Within r²SCAN+U, NbFeF6 (space group P-1) is found to have a largest atomic moment of 3.45 μB, a magnetisation of 0.31 T and a lead of parallel spins over the best other order of 5 meV per magnetic atom. Within r²SCAN+D4, BiF5 (space group I4/m) is found to have a density of 5.81 g/cm³ and an energy above competing phases of -118 meV/atom. In the lab, BiF5 (I4/m) shows a density of 5.55 g/cm³ (298 K). Within r²SCAN+rVV10, HfAs2O6F2 (space group P-3) is found to have a density of 4.62 g/cm³, an energy above competing phases of 45 meV/atom and a cohesive energy of 5.13 eV/atom. Within r²SCAN, MoGeSi (space group P4/mmm) (treated as non-magnetic) is found to have a density of 7.67 g/cm³, a cohesive energy of 4.98 eV/atom and a states at Fermi level of 0.084 per eV per atom. CdF2 (space group P42/mnm) was studied in HSE06, where its volume equals 15.5 Å³ per atom. Experiment gives CdF2 (Fm-3m) a volume of 13.03 Å³/atom (diffraction). CoK2Br4 (space group P21/m) was studied in r²SCAN+rVV10, where its largest atomic moment equals 2.48 μB, its magnetisation equals 0.00 T and its lead of parallel spins over the best other order equals -1 meV per magnetic atom. RuPdSb6 (space group C2/m) was studied in HSE06, where its calculated band gap equals 0.00 eV. Within HSEsol, Cd3LiKS4 (space group R3m) is found to have a formation energy of -0.98 eV per atom. Mn6SiBC2 (space group C2/m) was studied in r²SCAN, where its density equals 6.37 g/cm³, its energy above competing phases equals 37 meV/atom, its cohesive energy equals 4.74 eV/atom and its states at Fermi level equals 0.32 per eV per atom. Within HSEsol, Be4TeSe3 (space group Pmn21) is found to have a calculated band gap of 3.52 eV. Within HSE06, Cu3TeS3Cl (space group R3m) is found to have a calculated least direct gap of 1.91 eV. ZnMn2O4 (space group I41/amd) was studied in r²SCAN, where its volume equals 10.8 Å³ per atom. Experiment gives ZnMn2O4 (I41/amd) a volume of 10.80 Å³/atom (diffraction). Within r²SCAN+U, V4Mn3CaO12 (space group C2/m) is found to have a volume of 10.2 Å³ per atom. Within r²SCAN, IrOs2Ti3 (space group P-3m1) is found to have a volume of 14.6 Å³ per atom. Within r²SCAN, Al2Fe2Ba2H13 (space group P312) is found to have a density of 3.96 g/cm³, an energy above competing phases of 24 meV/atom, a cohesive energy of 2.99 eV/atom and a states at Fermi level of 0.15 per eV per atom. Within r²SCAN, CaSiO3 (space group R-3) is found to have a formation energy of -3.22 eV per atom. When CaSiO3 (triclinic, P-1) is measured, the formation enthalpy is -3.389 eV/atom. TiCuBi2O6 (space group P21/c) was studied in r²SCAN+U, where its volume equals 12.2 Å³ per atom. Within r²SCAN+rVV10, InCrSe3 (space group R3m) is found to have a volume of 24.5 Å³ per atom. Within HSE06, ScLuSrO4 (space group Cmc21) is found to have a calculated least direct gap of 4.67 eV. Tm2CaO4 (space group Fd-3m) was studied in PBE (remark: 4f moments left out), where its magnetic moment equals 0.00 μB per atom. GaCuBr4 (space group I-4) was studied in HSE06, where its calculated band gap equals 3.38 eV. Within r²SCAN+U, NaCo3O6 (space group Cmcm) is found to have a volume of 11.4 Å³ per atom. Within G₀W₀@r²SCAN, before the exciton, CsIO4 (space group I41/a) is found to have a calculated band gap by G0W0, before the exciton of 6.27 eV. Within r²SCAN+D4, S2Br2 (space group Aea2) is found to have a formation energy of -0.05 eV per atom.